Simulation summary

tetragonal YCd4BiO4 (space group P4/mmm, tetragonal); DFT (PBE); bulk modulus 69 GPa
SnSSe (space group R3m), -0.8% uniaxial strain along [1-100]; DFT (PBEsol); energy relative to the unstrained cell 0.325 meV/atom; uniaxial stress, positive in tension -0.502 GPa
trigonal InAl2P2N (space group P3m1, trigonal); DFT (PBEsol); density 3.669 g/cm³; mean distance to the nearest neighbour 2.248 Å; lattice constant a 3.691 Å; lattice constant c 9.386 Å; mean distance from the N site to its 4 nearest neighbours 2.177 Å
trigonal WNbS2Se2 (space group P3m1, trigonal), +0.8% biaxial strain in the (0001) plane; GFN1-xTB (tight binding); volume 18 Å³/atom
cubic LaRh2 (space group Fd-3m, cubic), on the lattice of YRh2; DFT (PBEsol) (remark: doubtful); density of states within about 0.2 eV of the Fermi level 0.447 states/eV per atom
tetragonal WO2 (tungsten dioxide) (space group P42/mnm, tetragonal), on the lattice of RuO2; DFT (r2SCAN); density of states within about 0.2 eV of the Fermi level 0.746 states/eV per atom
trigonal CoTiPSb (space group P3m1, trigonal), at 2 GPa; DFT (PBEsol); volume 16 Å³/atom
hexagonal Ti4ZnPbC2 (space group P-6m2, hexagonal), -2% uniaxial strain along [11-20]; DFT (PBE) (remark: doubtful: the average over energy may be far from the value at the Fermi level itself, and can even change the other way); density of states within about 0.2 eV of the Fermi level 0.476 states/eV per atom
rhombohedral SnPb3Si (space group R3m, rhombohedral); PET-MAD-S 1.6 (machine-learned potential) (remark: without LO-TO splitting); top optical phonon 283 cm-1
monoclinic HfVO4 (space group Pc, monoclinic), +2% biaxial strain in the (001) plane; PET-OMat-S (machine-learned potential); volume 11 Å³/atom
orthorhombic Hf2ZrGeO8 (space group Cmmm, orthorhombic); DFT (r2SCAN); density 7.655 g/cm³; mean distance to the nearest neighbour 1.984 Å; lattice constant a 6.680 Å; lattice constant b 6.686 Å; lattice constant c 6.303 Å; mean distance from the Ge site to its 6 nearest neighbours 1.928 Å
cubic perovskite lanthanum aluminum oxide, +1.6% biaxial strain in the (001) plane; PBEsol+D3(BJ); volume 11 Å³/atom; vs measured: unstrained LaAlO3 (Pm-3m): volume 11.08 Å³/atom (diffraction)
monoclinic VTaNbC3 (space group C2/m, monoclinic), C2/m order with 67% unlike pairs; DFT (r2SCAN); lattice constant a 15.96 Å; lattice constant b 3.103 Å; lattice constant c 5.391 Å; density 9.532 g/cm³; mean distance to the nearest neighbour 2.139 Å; β of the conventional cell 109.6 °
cubic tungstic oxide, -3% uniaxial strain along [111]; DFT (PBE); lowest optical phonon at the zone centre (negative if imaginary) -300.7 cm⁻¹
defect chalcopyrite cadmium gallium selenide, -3% biaxial strain in the (001) plane; PET-OMat-S+D3(BJ) (machine-learned potential); energy relative to the unstrained cell 6.438 meV/atom; mean in-plane stress, positive in tension -1.411 GPa
orthorhombic CoFe (space group Cmmm, orthorhombic); DFT (PBE); net moment 2.2 μB/atom; vs measured: CoFe (Pm-3m): saturation moment per atom 2.42 μB (ordered alloy)
rhombohedral Li2TiMoO6 (space group R3, rhombohedral), -1.5% biaxial strain in the (11-20) plane; DFT (PBE) (remark: doubtful); mean electron mass 1.50 m_e
2H delafossite silver aluminum oxide, +1.5% biaxial strain in the (0001) plane; PBE+D3(BJ); energy relative to the unstrained cell 5.443 meV/atom; mean in-plane stress, positive in tension 4.885 GPa
B2 TiCu (space group Pm-3m), started as CsCl type; DFT (PBE); calculated band gap 0.0 eV
Ba2O3 (space group I41md); DFT (PBE); volume 20 Å³/atom
tetragonal magnesium fluoride; DFT-LDA; lowest optical phonon at the zone centre (negative if imaginary) 55.82 cm⁻¹
trigonal ordered Sn0.5Si0.5C (space group P3m1, trigonal); PBE+D3(BJ); calculated band gap 1.0 eV
monoclinic Li2TaNbO6 (space group C2, monoclinic), +1% uniaxial strain along [001], other dimensions held; HSE06@PBE; calculated smallest direct gap 5.883 eV
monoclinic ZrNbNi2 (space group Pm, monoclinic); DFT (r2SCAN); lattice constant a 3.194 Å; lattice constant b 3.972 Å; lattice constant c 5.118 Å; density 8.092 g/cm³; mean distance to the nearest neighbour 2.568 Å; β of the conventional cell 107.7 °